Calculated properties

According to GGA-PBEsol, Sn-site In (next to 2 S and 4 Se) in a sheet of Sn2GeSSe5 (16.7% In substitution) has a height between the outermost atoms of 3.280 Å, a mean distance from the doped site to its 6 nearest neighbours of 2.698 Å and a change in area per atom of -0.493 %.

At the GGA-PBE level, AuCu3-type LuPd3 (remark: doubtful) shows a density of states within about 0.4 eV of the Fermi level of 0.487 states/eV per atom.

According to GGA-PBEsol, a neutral vacancy on the Mg sublattice in normal spinel magnesium orthostannate (28-site supercell) has a calculated widest gap near the Fermi level of 1.604 eV and a calculated gap between filled and empty levels of 0.000 eV.

At the PBEsol+D3(BJ) level, a nanosheet of aluminum oxyfluoride (Pmmn) (thickness of 2 layers) shows an electron affinity of 2.44 eV.

At the vdW-DF level, a (1 1 0)-oriented surface of MnCo3 (Pmmm) (slab thickness = 8.1 Å) shows a net magnetic moment of 1.97 μB/atom.

At the DFT-LDA level, a (11-20)-oriented surface of rhombohedral aluminum carbide (slab thickness = 5.0 Å) shows an ionization energy of 4.85 eV.

According to GGA-PBEsol, a (1 0 0)-oriented surface of SnGeSi (Ima2) (H-capped slab of thickness 6.2 Å) has an electron affinity of 3.46 eV.

According to GGA-PBE, Ti-site Nb in ZrTi2N3 (I4/mmm) (1 in every 10 substituted) has a substitution energy of 1.23 eV.

According to SevenNet-0 (machine-learned potential), Li substituting for Hg in HgZnC2O6 (R-3) (1 in 4) has a substitution energy of -2.70 eV.

According to r²SCAN, a nanosheet of Mo4ReS10 (Cm) (layer count 1) has a density of states within about 0.2 eV of the Fermi level of 0.318 states/eV per atom.

At the MACE-MPA-0 (machine-learned potential) level, a (1 1 1)-oriented surface of L12 PdCu3 (Pm-3m) (slab thickness = 8.4 Å) shows a surface energy of 1.28 J/m2.

At the GGA-PBE level, a (1 1 0)-oriented surface of ordered Hf0.5Zr0.5N (P4/mmm) (slab thickness = 6.8 Å) shows a work function of 2.26 eV.

According to DFT-LDA, a nanosheet of MoAsF (R3m) (thickness of 3 layers) (remark: doubtful: the gap is so narrow that the bands may be crossed or inverted) has a calculated smallest direct gap of 0.426 eV.

At the GGA-PBEsol level, ordered Si0.5Sn0.5 (R-3m) shows a lattice constant a of 4.173 Å, a lattice constant c of 21.22 Å, a density of 4.571 g/cm³, a mean distance to the nearest neighbour of 2.538 Å and a shortest distance between two atoms other than H of 2.490 Å.

At the GGA-PBE level, ordered ZnS0.5Se0.5 (Pmc2_1) shows a formation energy of -0.75 eV/atom.

In experiments on Ti (P63/mmc), the volume is 17.64 Å³/atom (diffraction). At the GGA-PBE level, fcc titanium shows a volume of 17.3 Å³/atom.

As measured, CrSi2 (P6222) has a work function of 3.9 eV (approximate mid-value of reported values). At the DFT-LDA level, a (0001)-oriented surface of chromium disilicide (P6_422) (slab thickness = 10.5 Å) shows a work function of 4.50 eV.

At the GGA-PBE level, the (10-11) surface of R8 Si (R-3) (5.8 Å film, hydrogen-capped) shows an ionization energy of 4.74 eV.

According to GGA-PBE, O-site N (next to 1 Ge and 2 Si) in ordered Ge0.5Si0.5O2 (Cmmm) (25% N doping, +2% biaxial strain in the (001) plane ({001} in the parent tetragonal cell)) has a net spin moment of the cell of 1 μB and a largest spin moment on one atom of 0.579 μB.

According to r²SCAN, a neutral vacancy on the Sn sublattice (site 3 of 3) in ordered Sn0.3Si0.7 (Cm) (30-atom cell, Sn-rich growth conditions) (remark: doubtful) has a formation energy of 3.21 eV.

According to GGA-PBEsol, a (1 0 0)-oriented surface of BaRh2AsP (I4mm) (slab thickness = 4.0 Å) has a surface energy of 1.13 J/m2.

At the HSE level, a nanosheet of BiSbS3 shows an electron affinity of 4.91 eV.

Experiment gives BiFeO3 (R3c) an ordered moment of 3.8 μB (for Fe, approximate). According to DFT-LDA, rhombohedral bismuth ferrite (R3c) (remark: not the ground state) has a largest spin moment on one atom of 3.266 μB.

According to GGA-PBEsol, N-site O in ordered Ta0.5Nb0.5N (P-6) (1 in every 18 substituted) has a substitution energy of -0.79 eV.